{"formula": "SrTa2O6 (strontium metatantalate)", "sg": "P4/mmm", "xc": "PBEsol", "remark": "without LO-TO splitting", "top zone-centre optical mode [cm⁻¹]": 899}
{"formula": "HfCoZn", "sg": "Cmcm", "case": "+0.75% uniaxial strain along [100]", "xc": "r2SCAN", "remark": "without LO-TO splitting", "top zone-centre optical mode [cm⁻¹]": 262}
{"formula": "CaLa2InS", "sg": "P4/mmm", "xc": "WC", "remark": "without LO-TO splitting", "top zone-centre optical mode [cm⁻¹]": 412}
{"formula": "WPt2", "sg": "I4/mmm", "case": "on the lattice of TaPt2", "xc": "HSE06", "remark": "without LO-TO splitting", "top zone-centre optical mode [cm⁻¹]": 160}
{"formula": "PtPbAsO6", "sg": "P312", "xc": "BLYP", "remark": "without LO-TO splitting", "top zone-centre optical mode [cm⁻¹]": 601}
{"formula": "Pt2P3N", "sg": "P2_1", "case": "-4.5% uniaxial strain along [010], other dimensions held", "xc": "PBEsol", "remark": "without LO-TO splitting", "top zone-centre optical mode [cm⁻¹]": 719}
{"formula": "LiLa2NbO6", "sg": "P21/c", "case": "+1.5% shear strain between [001] and [010]", "xc": "r2SCAN", "remark": "without LO-TO splitting", "top zone-centre optical mode [cm⁻¹]": 717}
{"formula": "Hg4Se3Te", "sg": "Cm", "case": "on the lattice of Cd4Se3Te", "xc": "r2SCAN", "remark": "without LO-TO splitting", "top zone-centre optical mode [cm⁻¹]": 174}
{"formula": "TiAl3-type TaPd3", "case": "+2.4% uniaxial strain along [100]", "xc": "EAM (force field)", "remark": "without LO-TO splitting", "top zone-centre optical mode [cm⁻¹]": 193}
{"formula": "In3P2", "sg": "R-3m", "xc": "HSE06", "remark": "without LO-TO splitting", "top zone-centre optical mode [cm⁻¹]": 233}
{"formula": "Ni2In", "sg": "Fd-3m", "xc": "HISS", "remark": "without LO-TO splitting", "top zone-centre optical mode [cm⁻¹]": 340}
{"formula": "Hg2Zn3Se4Te", "sg": "R3m", "case": "at 8 GPa", "xc": "BEEF-vdW", "remark": "without LO-TO splitting", "top zone-centre optical mode [cm⁻¹]": 256}
{"formula": "Li2Be2PBi", "sg": "P4mm", "xc": "PET-OMAD-S (machine-learned potential)", "remark": "without LO-TO splitting", "top zone-centre optical mode [cm⁻¹]": 498}
{"formula": "In4As2NP", "sg": "Cm", "case": "+1% uniaxial strain along [001]", "xc": "PBEsol", "remark": "without LO-TO splitting", "top zone-centre optical mode [cm⁻¹]": 448}
{"formula": "cupric molybdate-III", "case": "-1.5% biaxial strain in the (010) plane", "xc": "r2SCAN", "remark": "not the ground state; without LO-TO splitting", "top zone-centre optical mode [cm⁻¹]": 880}
{"formula": "K2ThCu2S4", "sg": "C2/m", "case": "at 4.5 GPa", "xc": "r2SCAN", "remark": "without LO-TO splitting", "top zone-centre optical mode [cm⁻¹]": 332}
{"formula": "pyrite-type silicon(IV) oxide", "case": "at 6 GPa", "measured": "SiO2 (rutile (stishovite), P42/mnm) at ambient pressure: highest zone-centre phonon = 967 cm⁻¹ (Raman scattering)", "xc": "HSE06", "remark": "without LO-TO splitting", "top zone-centre optical mode [cm⁻¹]": 859}
{"formula": "Mg5SSeTe3", "sg": "R3m", "case": "-1.6% uniaxial strain along [0001]", "xc": "PBEsol", "remark": "without LO-TO splitting", "top zone-centre optical mode [cm⁻¹]": 368}
{"formula": "B1 lead sulphide", "case": "-1% biaxial strain in the (111) plane", "measured": "unstrained PbS (Fm-3m): highest zone-centre phonon = 65.04 cm⁻¹ (300 K, zone-centre TO phonon)", "xc": "PBEsol", "remark": "without LO-TO splitting", "top zone-centre optical mode [cm⁻¹]": 81}
{"formula": "Sb6GaP4As3", "sg": "R3m", "case": "on the lattice of In6GaP4As3", "xc": "SevenNet-l3i5 (machine-learned potential)", "remark": "without LO-TO splitting", "top zone-centre optical mode [cm⁻¹]": 270}
{"formula": "LaTiPd2Zn", "sg": "I-4m2", "xc": "HSE06", "remark": "without LO-TO splitting", "top zone-centre optical mode [cm⁻¹]": 209}
{"formula": "Ca2Cu4Te3Se", "sg": "Cm", "xc": "HSE06", "remark": "without LO-TO splitting", "top zone-centre optical mode [cm⁻¹]": 203}
{"formula": "stannite Cu2HgGeS4", "sg": "I-42m", "xc": "PBEsol", "remark": "without LO-TO splitting", "top zone-centre optical mode [cm⁻¹]": 367}
{"formula": "Cu2MnSiSe4", "sg": "I-42m", "case": "on the lattice of Cu2CdSiSe4", "xc": "PET-OMat-S+D3(BJ) (machine-learned potential)", "remark": "without LO-TO splitting", "top zone-centre optical mode [cm⁻¹]": 379}
{"formula": "MgSr2Zn", "sg": "P4/mmm", "xc": "r2SCAN", "remark": "without LO-TO splitting", "top zone-centre optical mode [cm⁻¹]": 165}
{"formula": "Zn2InGa3O8", "sg": "R-3m", "xc": "PET-OMAD-S (machine-learned potential)", "remark": "without LO-TO splitting", "top zone-centre optical mode [cm⁻¹]": 647}
{"formula": "FeTe (iron monotelluride)", "sg": "P6_3/mmc", "xc": "r2SCAN", "remark": "without LO-TO splitting", "top zone-centre optical mode [cm⁻¹]": 176}
{"formula": "NbAg4", "sg": "I4/m", "case": "on the lattice of NbPd4", "xc": "MACE-MPA-0 (machine-learned potential)", "remark": "without LO-TO splitting", "top zone-centre optical mode [cm⁻¹]": 229}
{"formula": "Mg3AuN", "sg": "Pm-3m", "xc": "optB88-vdW", "remark": "without LO-TO splitting", "top zone-centre optical mode [cm⁻¹]": 523}
{"formula": "L12 Fe3Ga", "sg": "Pm-3m", "xc": "HSE06", "remark": "without LO-TO splitting", "top zone-centre optical mode [cm⁻¹]": 288}
{"formula": "PtIn2", "sg": "Fm-3m", "case": "+2.25% uniaxial strain along [110], other dimensions held", "xc": "MACE-MPA-0 (machine-learned potential)", "remark": "without LO-TO splitting", "top zone-centre optical mode [cm⁻¹]": 126}
{"formula": "Ta2Pb2CGe3", "sg": "Pmm2", "xc": "MACE-MPA-0 (machine-learned potential)", "remark": "without LO-TO splitting", "top zone-centre optical mode [cm⁻¹]": 574}